DFT results

Measurements on KTe (P63/mmc) find a volume of 42.70 Å³/atom (diffraction). r²SCAN predicts that dipotassium ditelluride [Pbam, orthorhombic] has a V/N of 36 Å3/atom.

r²SCAN0 predicts that ScPdP [F4̄3m, cubic] (on the lattice of ScPdAs) has a calculated direct band gap of 1.946 eV.

r²SCAN gives LaPdSb [F4̄3m, cubic] a calculated E_gap of 0.5 eV.

PET-OMAD-S (machine-learned potential) gives molybdenum diphosphide [P6̄m2, hexagonal] a V/N of 16 Å3/atom.

LAK predicts that Sn2O3 [P21/c] (remark: doubtful: it includes the strain energy of another functional's geometry) has a heat of formation of -1.7 eV atom⁻¹.

As measured, InGaZnO4 (R-3m) has a density of 6.1 g/cm³ (single crystal, epitaxial film, X-ray reflectivity). r²SCAN gives IGZO [R3m, rhombohedral] (-1% biaxial strain in the (0001) plane) a lattice constant a of 3.286 angstrom, a lattice parameter c of 26.05 angstrom, a volumetric mass density of 6.419 g cm⁻³, an average nearest-neighbor distance of 1.982 angstrom, a min. O–1NN distance of 1.897 angstrom and a longest O–X distance (X = first-shell neighbor) of 2.187 angstrom.

SCAN0 predicts that SrPbTeO₆ [P312, trigonal] has a calculated E_gap of 4.3 eV.

HSE12s predicts that Al₆N₂P₂SbAs [P1, triclinic] has a V/N of 18 Å3/atom.

LDA gives Zr₂MoWGe₄Si₄ [C222, orthorhombic] (remark: doubtful: it includes the strain energy of another functional's geometry) a heat of formation of -0.4 eV atom⁻¹.

SG4 predicts that Na₂KPS₄ [I4̄2m, tetragonal] has a lowest zone-center optical phonon frequency (negative if imaginary) of 63.24 cm-1, an average ε_∞ of 3.652, a n_∞ (orientational average) of 1.911 and a n_e − n_o of 0.001.

GGA-PBEsol gives CaCu2SiTe4 [I-42m] a heat of formation of -0.3 eV atom⁻¹.

r²SCAN predicts that InGa₃Sb₂ [P3̄m1, trigonal] has a heat of formation of 0.1 eV atom⁻¹.

Experiment gives Mn2Fe3 (alloy, Fm-3m) a bulk modulus of 123 GPa (293 K, ultrasonic pulse-echo overlap). PET-OMat-S (machine-learned potential) predicts that Mn₂Fe₃ [Fmmm, orthorhombic] has a compression modulus of 151 GPa.

GGA-PBEsol gives La₂Ge₂Se [R3̄m, rhombohedral] (at 4 GPa) a V/N of 24 Å3/atom.

LDA gives SrSe₂ [C2/m, monoclinic] a V/N of 26 Å3/atom.

As measured, Ti3Al (P63/mmc) has a formation enthalpy of -100 kJ/mol. GGA-PBEsol predicts that trititanium aluminide [I4/mmm, tetragonal] has a heat of formation of -0.3 eV atom⁻¹.

HSE06 gives Au₂Pb₂BiSb [P4̄m2, tetragonal] a calculated E_gap of 0.0 eV.

r²SCAN+D3(BJ) predicts that BeZnSnSiAs₄ [I4̄, tetragonal] (remark: doubtful: it includes the strain energy of another functional's geometry) has an alloy formation enthalpy from the I4̄ parent compounds Be₂SnSiAs₄ and Zn₂SnSiAs₄ of 17.89 meV/atom.

LDA (VWN) predicts that tetragonal germanium phosphide [I4mm, tetragonal] has a density of states within about 0.2 eV of the Fermi energy of 0.215 states/eV per atom and an avg. Fermi velocity v_F of 14.31 10⁵ m/s.

PET-MAD-S 1.6 (machine-learned potential) predicts that NaScS2 [R3m] has an elastic stiffness c44 of 17.10 GPa, a Poisson's ratio (Voigt–Reuss–Hill average) of 0.262, a polycrystalline P-wave velocity of 5.892 km/s, a transverse elastic wave velocity in the polycrystal of 3.348 km/s and an elastic Debye temperature θ_D of 405.0 K.

HSE06 predicts that IrCo2GeSi2 [P4mm] has a heat of formation of -0.1 eV atom⁻¹.

r²SCAN predicts that TaAu [P4/nmm, tetragonal] (-1.2% uniaxial strain along [100]) has a V/N of 18 Å3/atom.

OFR2 predicts that TiNb₄ [R3̄m, rhombohedral] has a V/N of 17 Å3/atom.

r²SCAN predicts that V₄PdSi₅ [P4/mmm, tetragonal] has a density of states within about 0.2 eV of the Fermi energy of 0.847 states/eV per atom.